First-principles data

[r2SCAN] Rb3MgMn2F9 (#194): net moment = 0.0 μB per atom
[PBEsol] Cs2CoS2 (#72): net moment = 0.6 μB per atom
[PBEsol] high-temperature V3O5, -1% isotropic strain within the (001) plane: net moment = 0.6 μB per atom
[LDA] CrMnTe2 (P4/mmm): net moment = 1.9 μB per atom
[PBE] Mn3Co3Ni4 (#99): net moment = 1.2 μB per atom
[PBE+U] Mn3SnO8 (#186): net moment = 0.8 μB per atom
[PW91] MoCo2Al (Fm-3m): net moment = 0.6 μB per atom
[PBE] Ni7Hg5B3 (Pmma): net moment = 0.0 μB per atom
[PBE+U] Eu2Hg6Zn3 (#167): net moment = 1.3 μB per atom
[r2SCAN] Li3Fe3PdO8 (#166), +0.8% isotropic strain within the (0001) plane: net moment = 1.0 μB per atom
[r2SCAN] MoReS4 (#187): net moment = 0.1 μB per atom
[LDA] Sr2TiMnO6 (#123) (remark: not the ground state): net moment = 0.3 μB per atom
[r2SCAN] KMn2O3 (#166): net moment = 1.3 μB per atom
[PBEsol] MgNiFe4O8 (#160), -2.4% isotropic strain within the (0001) plane (remark: not the ground state; doubtful: a reported test of magnetic order or of stability may not show what is said of it): net moment = 0.7 μB per atom [experimental value: MgNiFe4O8 (alloy, Fd-3m): saturation moment per atom 0.2132 μB (nanostructure, 5 K, SQUID saturation magnetization)]
[SCAN] α-Sr2VO4 (#139), +1.5% isotropic strain within the (110) plane: net moment = 0.1 μB per atom
[PBE] cubic Co3O4 (remark: not the ground state): net moment = 0.4 μB per atom
[PBE] MnSe (#216), ferromagnetic configuration: net moment = 2.3 μB per atom
[PBE] Fe2Co4InSi (R-3m), +3% biaxial strain in the (0001) plane, other dimensions held: net moment = 1.4 μB per atom
[HSE06] CeC3O6H3 (#160): net moment = 0.1 μB per atom
[PBE] CaCoNiP2 (I-4m2): net moment = 0.2 μB per atom
[PBEsol] LuFe6Ge3Si3 (#187), ε_[0001] = +0.8%, uniaxial: net moment = 0.5 μB per atom
[PBE+U] Gd4Ni3C5 (#12): net moment = 2.4 μB per atom
[HSE06] MnZnTe2 (#166): net moment = 1.2 μB per atom
[LDA] Sr2HfRuO6 (#123): net moment = 0.0 μB per atom
[RPBE] HfMo2IrO8 (#12): net moment = 0.2 μB per atom
[PBE+U] Fe2Ga2SiO8 (#12): net moment = 0.0 μB per atom
[PBE] VMnN (#109) (remark: doubtful): net moment = 0.3 μB per atom
[PBEsol] LaFeZn2 (#123) (remark: not the ground state): net moment = 0.5 μB per atom
[r2SCAN] La2RuGaO6 (#123): net moment = 0.1 μB per atom
[r2SCAN] Co3Pt2Pd2 (#139): net moment = 1.0 μB per atom
[LDA] FeVO4 (Cmcm): net moment = 0.7 μB per atom
[SCAN] H2NiO2 (#156) (remark: not the ground state): net moment = 0.4 μB per atom